Calculated properties

| Crystal | Space group | System | Functional | Volume [Å³ per atom] | experiment |
|---|---|---|---|---|---|
| VNb₃Ta₄ | P4/mmm, No. 123 | - | DFT (PBEsol) | 17.0 | - |
| Zr₃S₅Te | P3m1, No. 156 | +1.5% uniaxial strain along [11-20] | DFT-LDA | 22.3 | - |
| HfFeSb₂ | P-3m1, No. 164 | - | r2SCAN meta-GGA | 20.6 | - |
| Al₂InBP₄ | P3m1, No. 156 | - | r2SCAN meta-GGA | 19.6 | - |
| Bi₂CaSrF₁₀ | C2, No. 5 | - | r2SCAN meta-GGA | 13.9 | - |
| Au2CdZn3AlGaS8 | P1 | - | r2SCAN meta-GGA | 21.2 | - |
| Rb2K2Sr3CaSb4 | Fmm2 | - | optB88-vdW | 43.9 | - |
| PtSnTe₄ | Imma, No. 74 | - | DFT (PBEsol) | 30.3 | - |
| LiCl | P6₃/mmc, No. 194 | - | DFT (PBEsol) | 19.2 | LiCl (Fm-3m): volume = 17.00 Å³/atom (diffraction) |
| GeSi8C | R3m | at 8 GPa | DFT (PBEsol) | 17.0 | - |
| PbSi5 | C2/m | +2.4% biaxial strain in the (001) plane | r2SCAN meta-GGA | 23.7 | - |
| NiNa₂O₂ | P-3m1, No. 164 | - | r2SCAN meta-GGA | 14.3 | NiNa2O2 (Cmc21): volume = 11.84 Å³/atom (diffraction) |
| SnPt₅ | C2/m, No. 12 | - | MS1 | 15.5 | - |
| GaAl2Sb3 | I-4m2 | - | DFT (PBEsol) | 29.0 | - |
| IrMn₃ | Pm-3m, No. 221 | - | optB86b-vdW | 11.6 | - |
| half-Heusler SnAuSc | F-43m, No. 216 | at 3 GPa | DFT (PBEsol) | 21.4 | SnAuSc (F-43m) at ambient pressure: volume = 22.04 Å³/atom (diffraction) |